Computed values

Crystal	Symmetry	System	Functional	Remark	Result	experimental value
CuHf4Pt	P4/mmm	-	SevenNet-0 (machine-learned potential)	-	cell volume per atom 19 Å^3/atom	-
In2AsSb	R-3m	-	PET-OMAD-S (machine-learned potential)	-	arithmetic mean of the Voigt and Reuss shear moduli 21.08 GPa; Hill Young's modulus EH 56.34 GPa; elastic constant C11 88.65 GPa; elastic constant C12 36.83 GPa; elastic constant C13 46.78 GPa; elastic constant C33 78.00 GPa	-
SrO2	C2/c	-	DFT-r2SCAN	-	cell volume per atom 15 Å^3/atom	SrO2 (I4/mmm): volume = 13.76 Å³/atom (diffraction)
CuGe2IrMg4	P-6m2	-	DFT-HSE06	-	electronic density of states near the Fermi level (within about 0.2 eV) 0.202 states/eV per atom	-
ScZn2Al3	P6/mmm	-	HSE03	-	computed bandgap energy 0.0 eV	-
Cr3Si	Pm-3n	(111) biaxial strain, ε = -1%	DFT-HSE06	-	min. optical phonon freq. at Γ (imag. as negative) 225.9 1/cm	-
LaSc2Zn	P4/mmm	-	r²SCAN+D3(BJ)-ATM	-	E_f -0.2 eV/atom	-
CdSb2Sr2	Cmc21	-	DFT-r2SCAN	-	E_f -1.0 eV/atom	-
ordered In0.5Ga1.5Sb	P-3m1	-	DFT-PBEsol	-	E_f 0.0 eV/atom	-
MoRuNiAl	F-43m	on the lattice of TiRuNiAl	HISS	doubtful	min. optical phonon freq. at Γ (imag. as negative) 166.8 1/cm	-
HfN4V2W	Pmm2	in the unit cell of HfNb2WN4	DFT-r2SCAN	-	electronic density of states near the Fermi level (within about 0.2 eV) 0.329 states/eV per atom	-
CMo	Cmcm	at p = 4 GPa	DFT-HSE06	-	min. optical phonon freq. at Γ (imag. as negative) 139.1 1/cm	-
CoCu2Ni3Sn2	Fmmm	at p = 3 GPa	HISS	-	electronic density of states near the Fermi level (within about 0.2 eV) 0.212 states/eV per atom	-
Sc3C2	P-3m1	at 10 GPa	DFT (LDA)	-	computed bandgap energy 0.0 eV	-
ordered Ge0.25Si0.75	R-3	(0001) biaxial strain, ε = +0.5%	LAK	-	computed bandgap energy 0.0 eV	-
O4SbY	Cmmm	-	DFT-HSE06	-	computed bandgap energy 3.0 eV	-
Hf2InMo	P4/mmm	-	PET-OMat-S (machine-learned potential)	-	bulk elastic modulus 117 GPa	-
Mg2NiPd	P4/mmm	-	TPSS	-	E_f -0.4 eV/atom	-
ZrSe	P-6m2	on the lattice of ZrTe	DFT-r2SCAN	-	average distance from each atom to its closest neighbor 2.928 Å; average nearest-neighbor distance at the 6-coordinate Se site 2.928 Å	-
AgCl5Li4	R3m	-	DFT-r2SCAN	-	mass per unit volume 2.409 g/cm³; average distance from each atom to its closest neighbor 2.375 Å; a-axis lattice constant 3.902 Å; unit-cell edge length c 49.06 Å; average nearest-neighbor distance at the 4-coordinate Cl site 2.417 Å	-
AgCNO	P21/m	(001) biaxial strain, ε = -1%	DFT (LDA)	-	total energy per atom referenced to zero strain 0.302 meV per atom; mean biaxial stress (tension positive) -0.343 GPa	-
B4Ga3P7	I-4m2	(100) biaxial strain, ε = -1%	DFT-HSE06	-	computed bandgap energy 0.9 eV	-
AgGa2Zr	P4/mmm	-	DFT-r2SCAN	-	cell volume per atom 18 Å^3/atom	-
BrHSTl2	P21/m	-	DSH	-	computed bandgap energy 2.9 eV	-
PSbSe2Te	Cm	-	r²SCAN+D3(BJ)	-	min. optical phonon freq. at Γ (imag. as negative) -91.11 1/cm	-
Ag2Nb	P6/mmm	-	rSCAN	-	computed bandgap energy 0.0 eV	-
Rb2LiIrF6	Fm-3m	-	DFT-PBEsol	-	computed lowest direct band-gap energy E_dir 2.167 eV	-
Hf2C	P-31m	on the lattice of Ta2C	DFT-r2SCAN	-	electronic density of states near the Fermi level (within about 0.2 eV) 0.813 states/eV per atom	-
LiCu3TiTe4	P-43m	+4.5% biaxial strain in the (111) plane, other dimensions held	DFT-r2SCAN	-	average distance from each atom to its closest neighbor 2.650 Å; distance from copper to the closest atom in its first coordination shell 2.654 Å; maximum first-shell Cu–neighbour separation r_max 2.713 Å	-
Hf2NTi	Immm	-	PET-OMat-S (machine-learned potential)	without LO-TO splitting	top zone-centre optical mode 614 1/cm	-
HTaTe2	R3m	-	optB88-vdW	-	cell volume per atom 21 Å^3/atom	-
InMoO4	Cmmm	-	DFT-PBEsol	-	arithmetic mean of the Voigt and Reuss shear moduli 80.04 GPa; Hill Young's modulus EH 211.6 GPa; Poisson's ratio (Voigt–Reuss–Hill average) 0.322; polycrystalline longitudinal sound velocity 6.931 km s⁻¹; shear sound speed (polycrystalline) 3.554 km s⁻¹; Debye temperature from elastic constants 517.6 K	-